Calculated properties

| crystal | symmetry | case | method | remark | mean atomic volume [Å³/atom] | observed |
|---|---|---|---|---|---|---|
| scheelite thorium orthogermanate | - | - | PBEsol | - | 12.6 | ThGeO4 (I41/amd): volume = 14.24 Å³/atom (diffraction) |
| muriate of potash | - | (001) biaxial strain, ε = -2.4% | MACE-MPA-0 (machine-learned potential) | - | 31.6 | unstrained KCl (Fm-3m): volume = 31.15 Å³/atom (diffraction) |
| Al2B4N3P3 | Cm | -2% biaxial strain in the (001) plane | PBE+D3(BJ) | - | 12.3 | - |
| AlB₃P₄ | P-6m2 | - | LDA | - | 17.6 | - |
| Zr₄Ti₂NbN₇ | R-3m | (0001) biaxial strain, ε = -1% | PBE | - | 11.1 | - |
| MnBi₂Te₄ | R-3m | - | PBE+D3(BJ) | not the ground state | 30.5 | volume = 31.69 Å³/atom (diffraction) |
| scandium(III) oxide | Fdd2 | - | PBEsol | - | 11.0 | Sc2O3 (Ia-3): volume = 11.80 Å³/atom (diffraction) |
| InScAl2N4 | P3m1 | +2% biaxial strain in the (10-10) plane | SevenNet-l3i5 (machine-learned potential) | - | 13.2 | - |